At the r²SCAN level, V₆Mn₅Ru intermetallic in Immm shows a Drude plasma frequency of 3.89 eV, a root mean square (RMS) electron velocity on the Fermi surface of 4.06 ×10⁵ m/s, a ρ_0λ product of 14.7 ×10⁻¹⁶ Ω m², a minimum plasma frequency of 3.61 eV, a largest principal plasma frequency of 4.05 eV and a ρλ along the most favorable axis of 13.7 ×10⁻¹⁶ Ω m². At the r²SCAN level, ZrNiSiP in P4/nmm shows a L* value of 74, a CIE 1976 a* coordinate of 6, a b* value of 0.00 and a C* (CIELAB color) of 6. At the HSE06 level, PtSe₃Te₄Y₈ in R3̄m shows a computed band gap including spin-orbit coupling of 0.00 eV. At the HSE06 level, Cu3Mo2O8(OH)2 in P21/c shows a max abs(m) in Cu atomic spheres of 0.77 μ_B. At the r²SCAN level, AgCa₂O₆Te in P1 shows an average QTAIM charge of Ag of 1.02 e, an average QTAIM charge of Ca of 1.62 e, an average QTAIM charge of Te of 3.37 e and an average QTAIM charge of O of -1.27 e. At the r²SCAN level, Na₂BeF₄ (sodium beryllium fluoride) in P2₁/c shows a density of states effective mass for electrons of 0.63 m_e, a CB effective density of states at 300 K of 1.2e+19 per cm³, an energy separation between the two lowest conduction bands of 2.11 eV, an effective mass (holes) of 45 m_e, a density of states effective mass of holes of 27 m_e and a VB effective density of states at 300 K of 3.5e+21 per cm³. At the r²SCAN+rVV10 level, C3H6Cl4N3O2P3 in Cmc21 shows an average QTAIM charge of C of 0.27 e, an average QTAIM charge of H of 0.06 e, an average QTAIM charge of P of 3.48 e, an average QTAIM charge of O of -1.37 e, an average QTAIM charge of N of -2.14 e and an average QTAIM charge of Cl of -0.62 e. At the r²SCAN level, Ta₃Nb₂Mo intermetallic in P2₁/m shows a spectral width of the hyperbolic regime of 0.00 eV and an average interband dielectric loss factor ε″ over the 800–2500 nm band of 50. At the r²SCAN level, CaAu₄Al₈Si (calcium gold aluminum silicide) in I4/mmm shows an imaginary part of the interband dielectric function at 0.5 eV of 122, an imaginary part of the interband dielectric function at 0.75 eV of 56, an imaginary part of the interband dielectric function at 1 eV of 26, an imaginary part of the interband dielectric function at 1.25 eV of 14, an imaginary part of the interband dielectric function at 1.5 eV of 9.2 and an imaginary part of the interband dielectric function at 2 eV of 6.9. At the r²SCAN+rVV10 level, ZnGa2S4 in R-3m shows a splitting of the top two valence bands of 0.05 eV. As measured, CuAlO2 (R-3m) has a density of 5.104 g/cm³ (rhombohedral, X-ray) and a bulk modulus of 200 GPa (high-pressure X-ray diffraction). According to r²SCAN, delafossite CuAlO2 in R-3m has a shear modulus of 88.6 GPa, an E-modulus of 230 GPa, a Poisson coefficient of 0.30, a volumetric mass density of 5.14 g/cm^3, an inverse volume compressibility of 181 GPa and a Ranganathan–Ostoja-Starzewski anisotropy index of 2.5. According to r²SCAN+rVV10, KPb₂LaBr₈ (potassium lead lanthanum bromide) in P2/m has an average atomic basin volume of potassium from Bader analysis of 21.3 Å³, an average atomic basin volume of lead from Bader analysis of 25.9 Å³, an average atomic basin volume of lanthanum from Bader analysis of 21.9 Å³ and an average atomic basin volume of bromine from Bader analysis of 42.6 Å³. At the r²SCAN level, Mg₂Si (magnesium silicide) in Pnma shows a L* value of 80, a CIE 1976 a* coordinate of 1, a b* value of -5 and a C* (CIELAB color) of 5. According to r²SCAN+rVV10, AcI₂LiO in P4/nmm has an in-plane (ab) hole effective mass of 0.92 m_e. At the r²SCAN level, NbRhGa intermetallic in P6̄2m shows a C_abs/V of a small sphere in water (400–700 nm) of 10 μm²/μm³ and a C_abs/V of a small sphere in water (700–1350 nm) of 3.0 μm²/μm³. According to r²SCAN, Pd₆Ag₃Sb (palladium silver antimonide) in P2₁/m has a Pd 4d electron count per atom (filled states) of 9.4, an occupied Pd 4d band center relative to the Fermi level of -2.47 eV, an Ag 4d electron count per atom (filled states) of 9.8, an occupied Ag 4d band center relative to the Fermi level of -4.25 eV, a Sb 5s electron count per atom (filled states) of 1.6 and an occupied Sb 5s band center relative to the Fermi level of -10.17 eV. At the r²SCAN level, Cs7Au4F in C2/m shows an average QTAIM charge of Cs of 0.70 e, an average QTAIM charge of Au of -0.97 e and an average QTAIM charge of F of -0.90 e. According to r²SCAN, Am₄SSe₇ in P1 has a magnetization M of 2.05 μB/atom. At the r²SCAN level, ScIr₂Ga₂ intermetallic in P4/mbm shows a computed bandgap of 0.00 eV. According to r²SCAN+rVV10, H₄K₅NS₁₇Sn₅Zn₄ in I4̄m2 has a density of states effective mass for electrons of 0.35 m_e, a CB effective density of states at 300 K of 5.2e+18 per cm³, an energy separation between the two lowest conduction bands of 0.88 eV, an effective mass (holes) of 1.9 m_e, a density of states effective mass of holes of 2.5 m_e and a VB effective density of states at 300 K of 9.7e+19 per cm³. At the HSE06 level, FeRh₂Se₄ (iron rhodium selenide) in C2/m shows a m_e* (lightest direction) of 0.22 m_e, a largest principal electron effective mass of 0.73 m_e, a density of states effective mass for electrons of 0.90 m_e, a CB effective density of states at 300 K of 2.1e+19 per cm³, an effective mass (holes) of 0.77 m_e and a m_h* in the lightest direction of 0.47 m_e. At the r²SCAN level, La₂Rh₂Ir₅ intermetallic in R3̄m shows an average atomic basin volume of lanthanum from Bader analysis of 19.1 Å³, an average atomic basin volume of rhodium from Bader analysis of 15.5 Å³ and an average atomic basin volume of iridium from Bader analysis of 18.8 Å³. According to r²SCAN+rVV10, C₇H₁₄Cl₂N₄O₂Zn in P1̄ has a zinc electric field gradient (V_zz) of -5.56 ×10²¹ V/m², an asymmetry parameter of the electric field gradient at Zn of 0.63, an absolute value of eQV_zz/h at the zinc nucleus of 16.4 MHz and a max. NQR freq. (Zn) of 4.62 MHz. At the r²SCAN level, Li₄CuH₅ (lithium copper hydride) in R3̄m shows an energy above the ground-state hull of 62 meV atom⁻¹, an E_coh of 2.50 eV atom⁻¹ and a volumetric mass density of 2.07 g/cm^3. According to r²SCAN, Ti₄TaNb₂ intermetallic in P1̄ has an imaginary part of the interband dielectric function at 0.5 eV of 142, an imaginary part of the interband dielectric function at 0.75 eV of 79, an imaginary part of the interband dielectric function at 1 eV of 50, an imaginary part of the interband dielectric function at 1.25 eV of 34, an imaginary part of the interband dielectric function at 1.5 eV of 23 and an imaginary part of the interband dielectric function at 2 eV of 17. According to r²SCAN, As₂Fr₂Ga₂O₇ in Imm2 has an absolute value of eQV_zz/h at the arsenic nucleus of 181 MHz and a max. NQR freq. (As) of 90.8 MHz. At the r²SCAN level, Al₃Ir₂NiScTi₂ in Amm2 (remark: metallic, and in good metals electrons carry most of the heat) shows a bulk-to-shear modulus ratio of 2.14, a speed of longitudinal sound waves of 5.78 km s⁻¹, a transverse elastic wave velocity v_t of 3.10 km s⁻¹, a v_m of 3.46 km s⁻¹, a Debye characteristic temperature of 416 K and a lower limit of lattice thermal conductivity of 1.1 W/(m K). When Bi2Se3 (R-3m) is measured, the hole mass is 0.125 m_e. According to HSE06 + SOC, rhombohedral Bi2Se3 in R-3m has a hole effective mass along the heaviest direction of 0.33 m_e, a density of states effective mass of holes of 0.13 m_e and a VB effective density of states at 300 K of 1.1e+18 per cm³. According to r²SCAN+rVV10 shifted to the HSE06 gap, C₃H₁₅Cl₃MnNO₃P in P2₁ has a n (E ∥ b, λ = 589 nm) of 1.64, a refractive index at 18° from [001] at a wavelength of 589 nm of 1.64 and a real part of the refractive index at 589 nm with the electric field 27° off the a axis of 1.65. According to r²SCAN, Ca₃MnGa₃Ge₂ (calcium manganese gallium germanide) in P6̄2m has a calcium 3d density of states at the Fermi energy per eV per calcium atom of 0.20, a manganese 3d density of states at the Fermi energy per eV per manganese atom of 0.56, a gallium 4s density of states at the Fermi energy per eV per gallium atom of 0.052, a gallium 4p density of states at the Fermi energy per eV per gallium atom of 0.20, a germanium 4s density of states at the Fermi energy per eV per germanium atom of 0.010 and a germanium 4p density of states at the Fermi energy per eV per germanium atom of 0.41. According to r²SCAN+rVV10, Sr₂Ag₂US₆ (strontium silver uranium sulfide) in C2/m has an Ag 4d electron count per atom (filled states) of 9.8, a band center ε_4d − E_VBM of occupied Ag states of -3.66 eV, a U 6d electron count per atom (filled states) of 2.9, a U 5f electron count per atom (filled states) of 2.8, a band center ε_5f − E_VBM of occupied U states of -1.61 eV and a S 3p electron count per atom (filled states) of 4.8. According to r²SCAN+rVV10, Cs₂CuCrSe₄ (cesium copper chromium selenide) in Fddd has a ΔE_f of -0.90 eV atom⁻¹.